DFT results

| crystal | symmetry | case | method | computed band gap [eV] | measured |
|---|---|---|---|---|---|
| AgTl2CrCl6 | #12 | - | HSE | 2.67 | - |
| SrCa5Ga4P8 | C2 | - | DFT-LDA | 0.86 | - |
| Rh5NiIn6 | #10 | - | GGA-PBEsol | 0.00 | - |
| LuYO4 | #8 | (010) face, t_film = 3.6 Å | r²SCAN | 3.27 | - |
| Ti4Fe2As3 | #38 | - | HSE | 0.00 | - |
| LaCu3P2 | C2/m | (100) surface, 6.6 Å film | HSE | 0.00 | - |
| YbAuIn | P-62m | (10-10) surface, 6.7 Å film | r²SCAN | 0.00 | - |
| Zr2Pd2AlSb | I-42d | - | HSE | 0.82 | - |
| Ba2Se3 | #2 | (001) face, t_film = 6.5 Å | HSE | 2.52 | - |
| Pt3Ag | R-3m | (11-20) surface, 8.3 Å film | HISS | 0.00 | - |
| dibarium silicate | #11 | - | DD-RSH-CAM | 7.87 | - |
| Ba3Zn4Ge2 | #12 | (010) face, t_film = 6.6 Å | HSE | 0.00 | - |
| Ta3NbPt5 | #44 | - | r²SCAN | 0.00 | - |
| Bi2Te2S | C2/m | - | rev-vdW-DF2 | 0.18 | Bi2Te2S (R-3m): band gap 0.22 eV (polycrystal, from the Seebeck coefficient against temperature) |
| WMo2O6 | #136 | - | GGA-PBEsol | 0.00 | - |
| ordered W0.8Mo0.2 | #87 | (100) face, t_film = 10.6 Å | HISS | 0.00 | - |
| Ge2SeTe | Pmc21 | sheet, 1 layer | DFT-LDA | 0.90 | - |
| MgHgZn2Se4 | Cm | - | GGA-PBEsol | 0.68 | - |
| Sr2Pb4TeSe5 | C2 | - | HSE | 1.79 | - |
| silicon sesquitelluride | #162 | - | HSE | 0.00 | Si2Te3 (P-31c): band gap 2.2 eV |
| Mo3Se3STe2 | #8 | - | HSE | 1.24 | - |
| In3Ga5Se4S4 | #6 | - | HISS | 2.12 | - |
| Na3Sr3P2Sb | #189 | - | HSE | 1.52 | - |
| Hf4AuSiC2 | #38 | - | r²SCAN | 0.00 | - |
| SrBiSe2F | P4/nmm | sheet, 1 layer | HSE06+D3 | 1.03 | - |
| MgPtIn | #107 | - | HSE | 0.00 | - |
| BaRuPtO6 | #149 | (11-20) face, t_film = 5.3 Å | HSE | 1.91 | - |
| Mn2Fe2Co2SnSi | #115 | - | HSE03 | 0.00 | - |
| Ba2CaPbTi4O12 | Fmm2 | - | HSE | 3.69 | - |
| Ca5Bi2O2 | #123 | - | DFT-LDA | 0.62 | - |
| ScPtIn2 | #63 | (001) face, t_film = 7.6 Å | HSE | 0.00 | - |
| IrIn3 | #62 | - | HSE | 0.00 | IrIn3 (P42/mnm): band gap 0 eV (metallic, no gap) |